At the revPBE+D3(BJ) level, a two-dimensional structure of monoclinic ordered InTe₀.₅Se₀.₂₅S₀.₂₅ (Pm, no. 6) (1 layer) shows a VBM depth below vacuum of 5.57 eV. At the HSE06 level, a (112̄0)-oriented trigonal Sn₃SSeTe surface (P3m1, no. 156) (6.4 Å film) shows a VBM depth below vacuum of 4.66 eV. Experimentally, WS2 (R3m) has an ionisation energy of 5.74 eV (film, 1 layer). At the PBE+D3(BJ) level, a sheet of WS2 (P63/mmc) (1 layer) shows a VBM depth below vacuum of 5.69 eV. At the WC level, a (100) film of ZrO2 (about 9 Å thick, with Ti for the outermost Zr) shows a VBM depth below vacuum of 6.02 eV. At the PBEsol+D3 level, a (1 1 0)-oriented rocksalt magnesium selenide surface (Fm3̄m, no. 225) (9.7 Å film) shows a VBM depth below vacuum of 4.73 eV. According to r²SCAN+rVV10, the (110) surface of zinc-blende ScN (F-43m) (6.8 Å film) has a VBM depth below vacuum of 3.79 eV. At the HSE06 level, a (1 1 0)-oriented B2 cesium hydride surface (5.4 Å film) shows a VBM depth below vacuum of 3.44 eV. At the revPBE+D3 level, a (1 1 0)-oriented rocksalt sodium hydride surface (6.8 Å film) shows a VBM depth below vacuum of 4.37 eV.